Computed values

Q: What does r2SCAN+rVV10 give for HoScO2Br2 (Pmmn, no. 59) (temperature: 300)?
A: The highest principal lattice thermal conductivity (LTC) at room temperature from an r2SCAN phonon BTE calculation is 9.09 W/m·K, the r2SCAN-BTE orientationally averaged lattice thermal conductivity at room temperature in the isotopically pure limit is 6.15 W/m·K, the proportion of heat-carrying phonon scattering due to four-phonon interactions in an r2SCAN BTE calculation at room temperature is 13 % and the phonon mean free path at 50% cumulative lattice thermal conductivity at room temperature (BTE, r2SCAN) is 12.5 nm.

Task: estimate the HSE06 result for Cs2HfW3O12 (R-3m, no. 166).
Answer: calculated energy gap 3.98 eV
In the lab, CsHf0.5W1.5O6 (alloy, Fd-3m) shows a band gap of 3.5 eV (diffuse reflectance).

Task: estimate the r2SCAN+U+rVV10 result for tetragonal spinel CoV2O4.
Answer: maximum local magnetic moment 2.46 μ_B, saturation magnetic polarisation Js 0.16 T and lowest energy among non-FM spin configurations, referenced to FM -57 meV per magnetic atom
In experiments on CoV2O4 (spinel, Fd-3m), the saturation moment per atom is 0.171 μB. In experiments on CoV2O4 (spinel, ferrimagnetic, Fd-3m), the ordered moment is 3.05 μB (for Co, 5 K, neutron diffraction).

Q: What does r2SCAN+U give for BeCrF6 (R-3, no. 148)?
A: The atomic volume is 9.9 Å³ per atom.